[HSE] Mg2AgAlSe4 (I-42m, no. 121), +0.8% (001) biaxial strain: computed lowest direct bandgap = 2.892 eV, ΔE vs. the undeformed cell = 0.498 meV/atom, mean in-plane stress (negative in compression) = 0.392 GPa
[Hartree-Fock] zinc-blende boron phosphide (F-43m, no. 216), -1% (110) biaxial strain: computed lowest direct bandgap = 10.68 eV [measured: BP (F-43m): smallest direct gap = 4.25 eV (film, photo- and electroreflectance)]
[HSE] Cd5SSe3Te (Imm2, no. 44): computed lowest direct bandgap = 1.356 eV
[LDA] Sr2ScNbO6 (C2/m, no. 12): computed lowest direct bandgap = 3.006 eV